DFT results

## calcite CaCO3 (R-3c)
PBE results
theoretical band gap: 5.1 eV

## monoclinic samarium phosphate
PBE0 results
lattice constant a: 6.352 Å
lattice constant b: 6.905 Å
lattice constant c: 8.044 Å
cell angle β: 125.88 degrees
experiment: b = 6.888 Å (diffraction, on the paper's own axes)

## chalcopyrite-type zinc silicon phosphide
r2SCAN0 results
volume: 19 Å³ per atom

## ZnCo2O4 (Fd-3m)
MS2 results
remark: without LO-TO splitting
highest zone-center phonon: 727 cm⁻¹
experiment: ZnCo2O4 (Fd-3m): highest zone-centre phonon 717.8 cm⁻¹ (film, resonance Raman)

## boron carbide (B₄C) (Cm, No. 8)
PBE0 results
theoretical band gap: 4.5 eV
experiment: B4C (R-3m): band gap 2.09 eV (boron carbide, exact stoichiometry not stated; later revised value)

## SnNb2O6 (C2/c)
PBE results
volume: 13 Å³ per atom
experiment: volume 12.87 Å³/atom (diffraction)

## δ-cesium tin iodide, at the r2SCAN+rVV10 geometry
mBJ results
theoretical band gap: 2.6 eV

## body-centered cubic potassium
r2SCAN+rVV10 results
bulk modulus: 4 GPa
experiment: bulk modulus 3.1 GPa (293 K)

## zincblende silver iodide, at the r2SCAN+rVV10 geometry
r2SCAN+rVV10 with independent particles and r2SCAN+rVV10's gap results
electronic permittivity: 5.06
experiment: electronic permittivity 4.9 (zincblende)

## Fe2P-type palladium silicide
r2SCAN+D4 results
magnetic moment: 0.0 μB per atom

## ZrSiO4 (I41/amd)
RPBE results
elastic constant C33: 421 GPa
elastic constant C44: 94.7 GPa
elastic constant C66: 47.0 GPa
experiment: C33 490.8 GPa (single crystal, 295 K, adiabatic), C44 113.3 GPa (zircon), C66 48.2 GPa (zircon)

## SrHI3O9 (P21/c)
PBE results
theoretical least direct gap: 3.21 eV

## cesium silver antimony chloride double perovskite, at the r2SCAN+rVV10 geometry
PBE0 results
theoretical least direct gap: 3.93 eV

## Cd₄As₂Br₃ (Pa3̄, No. 205)
r2SCANh results
formation energy: -0.7 eV per atom

## BiTaO4 (Pnna)
HSEsol results
volume: 14 Å³ per atom
experiment: volume 13.72 Å³/atom (diffraction)

## MnGeO3 (Pbca)
BLYP results
lattice constant a: 5.606 Å
lattice constant b: 19.705 Å
lattice constant c: 9.592 Å
experiment: a = 5.437, b = 19.245, c = 9.228 Å (diffraction, on the paper's own axes)

## delta-aluminum oxyhydroxide (Pmn2₁, No. 31)
revPBE+D3 results
lattice constant a: 2.842 Å
lattice constant b: 4.226 Å
lattice constant c: 4.727 Å
experiment: a = 2.83 Å (single crystal, 295 K, single-crystal X-ray diffraction, on the paper's own axes)

## CrVO4-type indium vanadate
PBE+D3 results
formation energy: -2.0 eV per atom

## K₃Nb₂AsSe₁₁ (Cc, No. 9)
r2SCAN+D3 results
lattice constant a: 14.921 Å
lattice constant b: 12.853 Å
lattice constant c: 9.937 Å
cell angle β: 100.74 degrees

## columbite cobalt niobate
PBEsol results
spin moment of Co: 2.40 μB

## SrCu₂O₂ (I4₁/amd, No. 141)
r2SCAN+D3 results
volume: 14 Å³ per atom

## ZnAl2O4 spinel (Fd-3m)
r2SCAN0 results
electronic permittivity: 3.02

## CeWO₄Cl (Pc, No. 7)
revPBE+D3 results
remark: D3 may have made this false
volume: 16 Å³ per atom
experiment: volume 15.78 Å³/atom (298 K, diffraction)

## K₃Cr₂P₃S₁₂ (P2₁/c, No. 14)
B3LYP results
remark: it relaxed far from the starting structure
lattice constant a: 10.236 Å
lattice constant b: 13.065 Å
lattice constant c: 19.833 Å
cell angle β: 113.21 degrees

## half-Heusler MnIrSn
rev-vdW-DF2 results
lattice constant a: 6.109 Å
experiment: a = 6.182 Å (diffraction)

## YAG (Y3Al5O12) (Ia-3d)
r²SCAN results
highest phonon at Γ with LO-TO splitting: 871 cm⁻¹

## samarium chromite (SmCrO₃) (Pnma, No. 62)
vdW-DF3-opt2 results
remark: 4f moments left out
spin moment of Cr: 2.21 μB

## Sc₂Co (I4/mcm, No. 140)
r2SCANh results
lattice constant a: 6.406 Å
lattice constant c: 5.661 Å
experiment: a = 6.375, c = 5.616 Å (CuAl2 type)

## trichromium silicide (Cr₃Si) (Pm3̄n, No. 223)
PBEsol results
magnetic moment: 0.0 μB per atom

## Pb₂V₂O₅(SeO₃)₂ (P1̄, No. 2)
BLYP results
lattice constant a: 7.115 Å
lattice constant b: 7.414 Å
lattice constant c: 10.399 Å
cell angle α: 98.22 degrees
cell angle β: 92.89 degrees
cell angle γ: 95.49 degrees

## wurtzite-derived beryllium silicon nitride
HSE06 results
lattice constant a: 4.962 Å
lattice constant b: 5.729 Å
lattice constant c: 4.660 Å
experiment: a = 2.869, c = 4.668 Å (mean value; basic cell, superstructure ignored, on the paper's own axes)

## alpha-Zn3P2 (P42/nmc)
PBE results
lattice constant a: 8.127 Å
lattice constant c: 11.441 Å
experiment: a = 8.11, c = 11.47 Å (Zn3P2 type)